DFT results

Compound; Space group; System; Theory; Remark; Result; experiment
Hg2Be2SSe3; P3m1; -; PET-OMAD-S (machine-learned potential); -; formation energy -0.43 eV per atom; -
Sc₂S₃; R3̄, #148; at 2 GPa; GGA-PBEsol; -; static dielectric constant 20.3; -
In5N2PSb2; Cm; -; rev-vdW-DF2; -; density of states within about 0.4 eV of the Fermi level 0.193 states/eV per atom; -
CuGaSiSe₄; I4̄, #82; -; LDA; doubtful; hole mass (harmonic mean over directions) 0.353 m_e; -
InLaPt₂Al₂; P3̄m1, #164; -; HSE; -; lowest optical phonon at the zone centre (negative if imaginary) 56.57 cm⁻¹; -
coesite (SiO₂); C2/c, #15; biaxially strained by +1% in the (010) plane; r²SCAN; without LO-TO splitting; highest zone-center phonon frequency 1217 cm⁻¹; unstrained SiO2 (rutile (stishovite), P42/mnm): highest zone-centre phonon 967 cm⁻¹ (Raman scattering)
ordered K₀.₅Na₀.₅MgBi; P4mm, #99; -; PET-OMat-S (machine-learned potential); -; "shear modulus (Hill average) 10.32 GPa; Young's modulus (Hill average) 26.30 GPa; elastic constant C11 45.78 GPa; elastic constant C12 8.75 GPa; elastic constant C13 11.55 GPa; elastic constant C33 24.81 GPa"; -
Sr₂CuZnO₄; P4/mmm, #123; biaxially strained by +1% in the (001) plane; r²SCAN; -; theoretical band gap 0.00 eV; -
Ti₃ZnN; P6₃/mmc, #194; -; LDA; -; theoretical band gap 0.00 eV; -
ordered TlGaS₁.₅Se₀.₅; R3m, #160; -; r2SCAN+D3(BJ); -; formation energy -0.48 eV per atom; -
Ba₃Ti₂S₇; I4/mmm, #139; at 1 GPa; HISS; doubtful; theoretical band gap 0.93 eV; -
ScTaO₄; P2₁/c, #14; -; r²SCAN; -; "density 6.714 g/cm³; mean distance to the nearest neighbour 1.994 Å; lattice constant a 5.719 Å; lattice constant b 4.784 Å; lattice constant c 5.688 Å; β of the conventional cell 112.9 °"; -
Y₂Co₂Cu; Immm, #71; -; v2-sregTM; -; "density of states within about 0.2 eV of the Fermi level 0.799 states/eV per atom; spin polarisation near the Fermi level -9.14 %; largest spin moment on one atom 0.455 μB"; -
BaSr4; R-3m; -; r²SCAN; doubtful; resistivity at 300 K 61.2 μΩ cm; -
Li₂ZnCl₂Br₂; Cmmm, #65; -; LDA; doubtful: it includes the strain energy of another functional's geometry; formation energy -1.60 eV per atom; -
AgZn₄; C2/m, #12; -; PET-MAD-S 1.6 (machine-learned potential); -; "shear modulus (Hill average) 14.24 GPa; Young's modulus (Hill average) 40.42 GPa; Poisson's ratio (Hill average) 0.419; longitudinal speed of sound in a polycrystal 3.522 km/s; transverse speed of sound in a polycrystal 1.312 km/s; elastic Debye temperature 180.5 K"; -